DFT results

Fe₃Ge in Pm3̄m, No. 221 (+1% uniaxial strain along [001]) was studied in PBEsol, where its crystallographic density D_x equals 8.649 g/cc, its nearest-neighbor distance averaged over all atoms equals 2.524 Å, its minimum first-shell coordination distance d_min of Ge equals 2.524 Å, its longest Ge–neighbour distance in the first coordination sphere equals 2.542 Å and its avg. transverse strain ε_T equals -0.415 %.
ScPt₆Bi in P4/mmm, No. 123 was studied in PBEsol, where its enthalpy of formation equals -0.53 eV per atom.
ReSTe in F4̄3m, No. 216 was studied in SCAN0, where its calculated band gap equals 1.25 eV.
Within AM05, Al₃Cu₄ in I4/mmm, No. 139 (+1% uniaxial strain along [001], other dimensions held) is found to have an electronic density of states near the Fermi level (within about 0.2 eV) of 0.196 states/eV per atom.
Within LDA, CoNi3 in P-6m2 (+1.5% biaxial strain in the (0001) plane, other dimensions held) is found to have a magnetic moment of 0.86 μ_B/atom. When unstrained CoNi3 (alloy, Fm-3m) is measured, the saturation moment per atom is 0.9625 μB (magnetic induction).
Nb15In in Pm-3m was studied in MACE-MPA-0 (machine-learned potential), where its enthalpy of formation equals 0.00 eV per atom.
Ba4Zr3Se10 in I4/mmm was studied in PBE0+SOC, where its calculated band gap equals 1.27 eV.
Within r2SCAN, BaSrMgS2I2 in Cmcm is found to have an enthalpy of formation of -2.09 eV per atom.